MnCoP (space group Pnma), -0.75% biaxial strain in the (001) plane by DFT (PBE) -> magnetic moment 1.0 μ_B/atom; vs experiment: unstrained MnCoP (Pnma): net moment 1.01 μB/atom (from the magnetisation)
trigonal W3VS7Se (space group P3m1) by DFT (PBEsol) -> magnetic moment 0.0 μ_B/atom